Formula  Symmetry  System  Theory  Remark  Result  lab value
ThIrAl  P31m  Fe substituting for Ir (next to 3 Al and 6 Th), 1 in 9  GGA-PBEsol  -  density of states N(E) averaged over approximately EF ± 0.4 eV 0.685 states/eV per atom  -
CaTi₂O₄  Cmcm  antimony dopant on a titanium site (Sb_Ti), sublattice concentration 1/12  GGA-PBEsol  -  density of states N(E) averaged over approximately EF ± 0.4 eV 0.415 states/eV per atom  -
VRuGa  I4mm  -  HSE12  -  density of states N(E) averaged over approximately EF ± 0.4 eV 0.297 states/eV per atom  -
MgHfAl₂  P4/mmm  -  HSE03  -  density of states N(E) averaged over approximately EF ± 0.4 eV 0.290 states/eV per atom  -
InSnBi  F-43m  Mg substituting for In, 1 in 8  GGA-PBEsol  -  density of states N(E) averaged over approximately EF ± 0.4 eV 0.456 states/eV per atom  -
Ti6SnGePt  P-6  -  HSE06 hybrid DFT  -  density of states N(E) averaged over approximately EF ± 0.4 eV 0.653 states/eV per atom; energy relative to the composition-weighted average of Ti₆Ge₂Pt and Ti₆Sn₂Pt in their P6̄2m forms -8.422 meV atom⁻¹  -
Mg₂Co₂Si  P4/mbm  -  HSE06 hybrid DFT  -  density of states N(E) averaged over approximately EF ± 0.4 eV 0.327 states/eV per atom  -
UB₂  P6/mmm  niobium dopant on a uranium site (Nb_U), sublattice concentration 1/12  HSE06 hybrid DFT  -  density of states N(E) averaged over approximately EF ± 0.4 eV 0.491 states/eV per atom  -
GeCu2O4  Fddd  -  DFT-LDA  not the ground state  density of states N(E) averaged over approximately EF ± 0.4 eV 0.498 states/eV per atom; spin polarisation near the Fermi level -0.11 %; maximum local spin moment 0.046 μ_B  GeCu2O4 (I41/amd): ordered moment = 0.89 μB (for Cu, 2 K, neutron powder diffraction)
Ti₆Al₂N  P3̄m1  neutral aluminum antisite on the titanium site (Al_Ti), simulation box of 27 atoms  GGA-PBEsol  -  density of states N(E) averaged over approximately EF ± 0.4 eV 0.934 states/eV per atom  -
Rh₂Si  Pnma  -  AM05  -  density of states N(E) averaged over approximately EF ± 0.4 eV 0.677 states/eV per atom  -
NbV₂Ga₂  P4/mbm  -  r2SCAN meta-GGA  -  density of states N(E) averaged over approximately EF ± 0.4 eV 0.541 states/eV per atom  -
Ti2Pt9In  P4/mmm  neutral In-on-Pt antisite (site 2 of 4), 24-atom cell  r2SCAN meta-GGA  -  density of states N(E) averaged over approximately EF ± 0.4 eV 0.539 states/eV per atom  -
ordered TaW₀.₅Mo₀.₅  Fm3̄m  vanadium dopant on a molybdenum site, sublattice concentration 1/8  rSCAN  -  density of states N(E) averaged over approximately EF ± 0.4 eV 0.791 states/eV per atom  -
NbMo₃S₈  -  two-dimensional structure  optB88-vdW  -  density of states N(E) averaged over approximately EF ± 0.4 eV 0.327 states/eV per atom  -
Ti₂NiPd₃Si₂Ge₂  C2  -  r2SCAN meta-GGA  -  density of states N(E) averaged over approximately EF ± 0.4 eV 0.578 states/eV per atom; energy relative to the composition-weighted average of TiNi₂SiGe and TiPd₂SiGe in their I4mm forms 10.11 meV atom⁻¹  -
Ba2IrO6  P63mc  neutral Ba vacancy (site 1 of 2), 54-atom cell  BLYP  -  density of states N(E) averaged over approximately EF ± 0.4 eV 0.588 states/eV per atom  -
Pd₃Si  I4̄  -  r2SCAN meta-GGA  -  density of states N(E) averaged over approximately EF ± 0.4 eV 0.395 states/eV per atom  -
Ti₃Si  Cmcm  -  GGA-PBEsol  -  density of states N(E) averaged over approximately EF ± 0.4 eV 1.008 states/eV per atom  -
ZrNb₂N₃  P6̄m2  oxygen dopant on a nitrogen site (O_N) (site 1 of 3), sublattice concentration 1/24  AM05  -  density of states N(E) averaged over approximately EF ± 0.4 eV 0.304 states/eV per atom  -
InAl₅P₃As₃  P3m1  tin dopant on an aluminum site (Sn_Al) (site 4 of 5), 6.67% Sn doping  MS2  -  density of states N(E) averaged over approximately EF ± 0.4 eV 0.215 states/eV per atom  -
Sr4PtAg  P4/mmm  -  r2SCAN+SOC  -  density of states N(E) averaged over approximately EF ± 0.4 eV 0.650 states/eV per atom  -
In₅S₈  I4̄m2  aluminum dopant on an indium site (Al_In) (4-fold site), sublattice concentration 1/10  HSE06 hybrid DFT  -  density of states N(E) averaged over approximately EF ± 0.4 eV 0.596 states/eV per atom  -
Ag  -  substitutional germanium dopant (Ge_Ag), sublattice concentration 1/27  HSEsol  doubtful  density of states N(E) averaged over approximately EF ± 0.4 eV 0.239 states/eV per atom  -